When MoTaV2O8 (Cmmm) (under uniaxial strain of -2.25% in the [100] direction, other dimensions fixed) is calculated with GGA-PBE, the calculated VBM–CBM gap is 0.00 eV.
When a two-dimensional structure of BiAgPCl is calculated with LDA, the calculated VBM–CBM gap is 0.00 eV.
We ran GW (G₀W₀@PBE) on wurtzite aluminum nitride (applied [0001]–[1-100] shear of +0.75%) and found that its calculated VBM–CBM gap is 5.78 eV. As measured, unstrained AlN (wurtzite, P63mc) has a band gap of 6.2 eV (298 K).
When MgPbS2 (P-6m2) is calculated with HSE, the calculated VBM–CBM gap is 0.00 eV.
We ran GLLB-SC on Ge3Si3N8 (R3) ((0001)-plane biaxial strain: +2.25%, cell clamped out of plane) and found that its calculated VBM–CBM gap is 3.68 eV.
We ran GGA-PBE on Li8GeO6 (R-3) ((0001)-plane biaxial strain: +1.6%, cell clamped out of plane) and found that its calculated VBM–CBM gap is 4.05 eV.
When CrVNd2O6 (P4/mmm) is calculated with GGA-PBE, the calculated VBM–CBM gap is 0.00 eV.
When Ti2TaBa3O9 (Cmmm) (+0.5% [001] uniaxial strain) is calculated with GGA-PBEsol, the calculated VBM–CBM gap is 0.00 eV.
When Cd3ZnS4 (P-43m) is calculated with HSE06@PBE, the calculated VBM–CBM gap is 2.32 eV.
When Ca2CdGe (Fmmm) is calculated with MS2, the calculated VBM–CBM gap is 0.00 eV.
When AlBiS3 (R3c) (at 0.5 GPa) is calculated with PBE0, the calculated VBM–CBM gap is 2.65 eV.
We ran rSCAN on Li4SrCTe (R3m) and found that its calculated VBM–CBM gap is 0.17 eV.
We ran HSEsol on GaIn2ScO6 (P-6m2) (at 4 GPa) and found that its calculated VBM–CBM gap is 3.31 eV.
We ran GGA-PBEsol on MoAl (Cmmm) (on the lattice of TaAl) and found that its calculated VBM–CBM gap is 0.00 eV.
We ran HSEsol on MgS (P63mc) (at 12 GPa) and found that its calculated VBM–CBM gap is 4.89 eV.
We ran HSE06@PBE on Hg2BrI (I4mm) (lattice parameters set to Hg2ClI values) and found that its calculated VBM–CBM gap is 2.46 eV.
When Ca3VSe4 (Pm-3m) is calculated with HSE (remark: doubtful: the step to a band edge, which was taken from another method's bands, may not hold here), the calculated VBM–CBM gap is 2.93 eV.
When KHV2O6 (R3) (lattice parameters set to AgHV2O6 values) is calculated with mBJ, the calculated VBM–CBM gap is 3.14 eV.
We ran PW91 on a two-dimensional structure of PtS2 (platinum disulfide) and found that its calculated VBM–CBM gap is 1.78 eV.
We ran rev-vdW-DF2 on Ge4SSe3 (Cc) and found that its calculated VBM–CBM gap is 0.71 eV. Measurements on GeS0.25Se0.75 (alloy, Pnma) find a band gap of 1.27 eV (nanostructure, diffuse reflectance).
We ran PW91 on BTaC2 (P3m1) and found that its calculated VBM–CBM gap is 0.00 eV.
We ran GGA-PBEsol on cubic diamond (carbon) and found that its calculated VBM–CBM gap is 4.02 eV. In experiments on it, the band gap is 5.48 eV (diamond, 298 K).
When Nb3HfO8 (Immm) ((001) biaxial strain, ε = -2%) is calculated with GGA-PBE, the calculated VBM–CBM gap is 0.00 eV.
We ran LDA on 10H-zinc sulfide ((0001) biaxial strain, ε = +1.6%) and found that its calculated VBM–CBM gap is 2.02 eV. When unstrained ZnS (sphalerite, F-43m) is measured, the band gap is 3.6 eV.
When KBiO2 (R-3m) (at 15 GPa) is calculated with GLLB-SC, the calculated VBM–CBM gap is 2.59 eV.
When Zn5CdO6 (P3m1) (lattice parameters set to MgZn5O6 values) is calculated with GGA-PBEsol, the calculated VBM–CBM gap is 0.26 eV.
When PbSi5C5Sn (P3m1) ((0001)-plane biaxial strain: +1.6%, cell clamped out of plane) is calculated with rev-vdW-DF2, the calculated VBM–CBM gap is 0.00 eV.
When LiReO4 (lithium perrhenate) (Fd-3m) is calculated with PBEsol0, the calculated VBM–CBM gap is 6.28 eV.
When LiNaCl2 (R-3m) (at 9 GPa) is calculated with HSE06+SOC, the calculated VBM–CBM gap is 7.97 eV.
We ran HSE06@PBE on CdIn2Te4 (Fmm2) and found that its calculated VBM–CBM gap is 1.22 eV. Experimentally, CdIn2Te4 (I-4) has a band gap of 1.26 eV.
We ran TPSS on SiSn (F-43m) and found that its calculated VBM–CBM gap is 0.60 eV.
When W6Ag (Fmmm) is calculated with GGA-PBEsol, the calculated VBM–CBM gap is 0.00 eV.